Calculated properties

half-Heusler TaFeSb (space group F-43m) / DFT (LDA) / C<sub>44</sub>: 85.79 GPa / ν<sub>VRH</sub>: 0.288 / aggregate compressional wave velocity V<sub>P</sub>: 5.315 km s⁻¹ / shear sound speed (polycrystalline): 2.902 km s⁻¹ / elastic-constant Debye temperature T<sub>D</sub>: 378.2 K
TaNbMo<sub>2</sub> (space group P2/m) / MACE-MPA-0 (machine-learned potential) / heat of formation: -0.08 eV/atom
rock-salt SrO (space group Fm-3m), +1% biaxial strain in the (111) plane, other dimensions held / rigid-ion Morse (force field) / E<sub>strained</sub> − E<sub>unstrained</sub>: 1.768 meV atom⁻¹ / average in-plane stress (tensile positive): 1.627 GPa
thallium (space group Im-3m) / PET-OMAD-S (machine-learned potential) / aggregate compressional wave velocity V<sub>P</sub>: 1.867 km s⁻¹ / shear sound speed (polycrystalline): 0.689 km s⁻¹ / elastic-constant Debye temperature T<sub>D</sub>: 76.27 K [measured: Tl (P63/mmc): transverse speed of sound 480 m/s, or 0.48 km/s; Tl (hcp, P63/mmc): longitudinal speed of sound 1630 m/s; Tl (phase not stated): Debye temperature 96 K (23 to 301 K, calorimetric, Debye fit to specific heat over the temperature range)]
chalcopyrite NaPN<sub>2</sub> / DFT-PBEsol / a-axis lattice constant: 4.974 Å / cell length c: 7.020 Å / ρ<sub>calc</sub>: 3.135 g cm⁻³ / nearest-neighbor distance averaged over all atoms: 1.835 Å / shortest P nearest-neighbour distance: 1.646 Å / longest center-to-vertex distance in the P coordination polyhedron: 1.646 Å [measured: a = 4.972, c = 6.976 Å (quoted from Landskron et al.)]
lithium calcium germanate (space group I-42m) / DFT-PBEsol / heat of formation: -2.35 eV/atom
rocksalt mercury sulfide (space group Fm-3m) / PET-OMAD-S (machine-learned potential) / average volume per atom: 20.2 Å³/atom [measured: HgS (F-43m): volume 25.05 Å³/atom (diffraction)]
NaCl-type calcium telluride / GW (G0W0 from PBE) / theoretical bandgap energy: 2.76 eV [measured: optical gap 4.1 eV]
SrPd5 (space group P6/mmm) / DFT-PBEsol / phonon resistivity ρ<sub>ph</sub> perpendicular to c at T = 300 K: 20.55 uOhm cm / c-axis electron-phonon resistivity at 300 K: 15.97 uOhm cm / electron-phonon coupling parameter: 0.352 / conduction-electron mean free path at 300 K: 6.629 nm
zinc telluride (space group F-43m), -0.8% biaxial strain in the (001) plane / PBE+D3(BJ) / frequency of the lowest Γ-point optical mode (negative values denote imaginary frequencies): 195.2 cm-1
TaRuAl<sub>2</sub> (space group I-4m2) / r2SCAN+SOC / heat of formation: -0.39 eV/atom
TiCu (space group Pmma) / DFT (LDA) / average volume per atom: 13.2 Å³/atom [measured: TiCu (P4/mmm): volume 14.08 Å³/atom (diffraction)]